Pt4Tl2P3I3 (space group P3m1, no. 156) | PET-OMAD-S (machine-learned potential) | compression modulus: 44 GPa
Cs2Pt3S4 (space group Fmmm, no. 69) | GGA-PBEsol | compression modulus: 25 GPa
ordered Mg0.25Cd0.25Zn0.5S (space group R3m, no. 160) | GGA-PBE | compression modulus: 60 GPa
ordered Cs0.25K0.75Cl (space group Pm-3m, no. 221) | GGA-PBE | compression modulus: 15 GPa
ordered Ga0.5Al0.5As0.25P0.75 (space group Fmm2, no. 42) | GGA-PBE | compression modulus: 76 GPa
MgZnCd3O5 (space group Cm) | SevenNet-0 (machine-learned potential) | compression modulus: 102 GPa
FeCoPd2 (space group Pmmm, no. 47) | PET-OMat-S (machine-learned potential) | compression modulus: 150 GPa
ordered GeSn1.5Si0.5N4 (space group Cm, no. 8) | PET-OMat-S (machine-learned potential) | compression modulus: 181 GPa
Pb3SiSn4 (space group Cm) | PET-OMat-S (machine-learned potential) | compression modulus: 32 GPa
PdNi5 (space group C2/m) | PET-OMat-S (machine-learned potential) | compression modulus: 194 GPa
ordered InTe0.5Se0.5 (space group R3m, no. 160) | MACE-MPA-0+D3(BJ) (machine-learned potential) | compression modulus: 22 GPa
ordered ZnSn0.25Ge0.25Si0.5O3 (space group R3, no. 146) | MACE-MPA-0 (machine-learned potential) | compression modulus: 155 GPa
HfGeO4 (space group P2_1/c, no. 14) | GGA-PBEsol | compression modulus: 224 GPa; vs expt.: HfGeO4 (I41/a): bulk modulus = 242 GPa (high-pressure angle-dispersive powder X-ray diffraction)
SnSi7Ge3C5 (space group Cm) | r²SCAN | compression modulus: 127 GPa
W3MoSe4Te3S (space group Pm) | PET-OMat-S+D3(BJ) (machine-learned potential) | compression modulus: 54 GPa
cubic CsPbF3 (space group Pm-3m, no. 221) | GGA-PBEsol | compression modulus: 49 GPa
Y4AsO4Cl (space group P2/m, no. 10) | GGA-PBE | compression modulus: 101 GPa
ordered CuI0.25Br0.75 (space group P-43m, no. 215) | GFN1-xTB (tight binding) | compression modulus: 51 GPa
CoAl6 (space group I4/mmm) | SevenNet-l3i5 (machine-learned potential) | compression modulus: 106 GPa
PdPt3S4 (space group Fmmm, no. 69) | GGA-PBEsol | compression modulus: 140 GPa
La2CdSnO6 (space group P2_1/c, no. 14) | MACE-MPA-0+D3(BJ) (machine-learned potential) | compression modulus: 130 GPa
Pb9Cd3SeS5Te6 (space group Cm, no. 8) | PET-OMAD-S (machine-learned potential) | compression modulus: 49 GPa
rocksalt MgO | SevenNet-l3i5 (machine-learned potential) | compression modulus: 134 GPa; vs expt.: bulk modulus = 162.2 GPa (periclase)
SnPbZrTiO6 (space group R3m, no. 160) | GGA-PBEsol | compression modulus: 131 GPa
GaAl2AsSb2 (space group Imm2) | GGA-PBEsol | compression modulus: 58 GPa
Sn3Si4 (space group R3m) | GFN1-xTB (tight binding) | compression modulus: 55 GPa
BiSbSeTe2 (space group R3m, no. 160) | optB88-vdW | compression modulus: 30 GPa
Fe2PtNi9 (space group P4/mmm) | EAM (force field) | compression modulus: 176 GPa
CuAu-ordered InGaSb2 (space group P-4m2) | SevenNet-l3i5 (machine-learned potential) | compression modulus: 32 GPa
bcc Li | MEAM (force field) | compression modulus: 16 GPa; vs expt.: bulk modulus = 11.5 GPa (compressibility)
HfPbSi4N8 (space group P1, no. 1) | GGA-PBE | compression modulus: 149 GPa
ordered Mg0.25Zn0.75SiN2 (space group P1, no. 1) | PET-OMat-S (machine-learned potential) | compression modulus: 181 GPa